Calculated properties

Measurements on YTiO3 (Pnma) find a saturation moment per atom of 0.168 μB (orthorhombic GdFeO3-type perovskite, single crystal, 5 K, SQUID magnetometry). Within r²SCAN+rVV10, GdFeO3-type YTiO₃ is found to have a total magnetic moment per atom of 0.2 μB per atom. K₂Ge₄Se₉ (space group P1) was studied in DFT-r2SCAN, where its total magnetic moment per atom equals 0.0 μB per atom. Within DFT-r2SCAN, Nb4Au (space group Fmmm) is found to have a total magnetic moment per atom of 0.0 μB per atom. Bi₂Ru₂O₇ (space group Fd3̄m) was studied in DFT-PBEsol, where its total magnetic moment per atom equals 0.0 μB per atom. TaW₃Si₈ (space group P4/mmm) was studied in DFT-r2SCAN, where its total magnetic moment per atom equals 0.0 μB per atom. Within HSE06+D3, RbSnF₃ (space group R3m) is found to have a total magnetic moment per atom of 0.0 μB per atom. ZrSiTe (space group P4/nmm) was studied in r²SCAN+rVV10, where its total magnetic moment per atom equals 0.0 μB per atom. Within r²SCAN+rVV10, Al₂CrSe₂S₂ (space group C2/m) is found to have a total magnetic moment per atom of 0.0 μB per atom. As measured, Fe2CoSi (F-43m) has a saturation moment per atom of 1.3 μB (polycrystal, 1.8 K, SQUID magnetometry). Fe₂CoSi (space group R3̄m) was studied in DFT-r2SCAN, where its total magnetic moment per atom equals 1.4 μB per atom. Na₂CoNH₂ (space group Immm) was studied in DFT-r2SCAN, where its total magnetic moment per atom equals 0.0 μB per atom. Pd₂CuCd (space group Fm3̄m) was studied in DFT-r2SCAN, where its total magnetic moment per atom equals 0.0 μB per atom. K₂FeIO₆ (space group P3̄m1) was studied in DFT-r2SCAN, where its total magnetic moment per atom equals 0.0 μB per atom.